Simulation summary

## TiRhPtPd (P-1, #2)
HSE06 hybrid DFT results
average volume per atom: 14.4 Å3/atom

## ZrHg (P4/mmm, #123)
MACE-MPA-0 (machine-learned potential) results
average volume per atom: 21.5 Å3/atom
expt.: volume = 20.65 Å³/atom (diffraction)

## Ti2Ni (Fmmm, #69)
HSE06 hybrid DFT results
remark: doubtful: a missing or small moment may come from starting with too little spin, or none
average volume per atom: 14.4 Å3/atom
expt.: Ti2Ni (Fd-3m): volume = 15.11 Å³/atom (diffraction)

## Sc2FePd (P4/mmm)
SevenNet-0 (machine-learned potential) results
remark: doubtful: it relaxed to a cell whose proportions differ from the given one's by over 8%
average volume per atom: 16.5 Å3/atom

## RuCo2Ni3Al6 (Pmm2, #25)
HSE06 hybrid DFT results
average volume per atom: 12.0 Å3/atom

## In3GaSe4Te4 (P1)
PET-MAD-S 1.6+D3(BJ) (machine-learned potential) results
average volume per atom: 29.6 Å3/atom

## Mn2Pt6Ni (Fmmm, #69)
r2SCAN meta-GGA results
remark: not the ground state
average volume per atom: 14.5 Å3/atom

## Mg4Zn4TeSe7 (Pm, #6)
PET-OMat-S+D3(BJ) (machine-learned potential) results
average volume per atom: 25.0 Å3/atom

## PtAg2Cu4 (R3m, #160)
DFT (PBEsol) results
average volume per atom: 13.6 Å3/atom

## Cs4RhO4 (I4/m)
DFT (PBEsol) results
remark: not the ground state
average volume per atom: 23.9 Å3/atom

## Ni7Al (I4/mmm, #139)
PET-OMat-S (machine-learned potential) results
average volume per atom: 11.0 Å3/atom

## CsF2 (I4/mmm, #139)
HSE06 hybrid DFT results
average volume per atom: 21.9 Å3/atom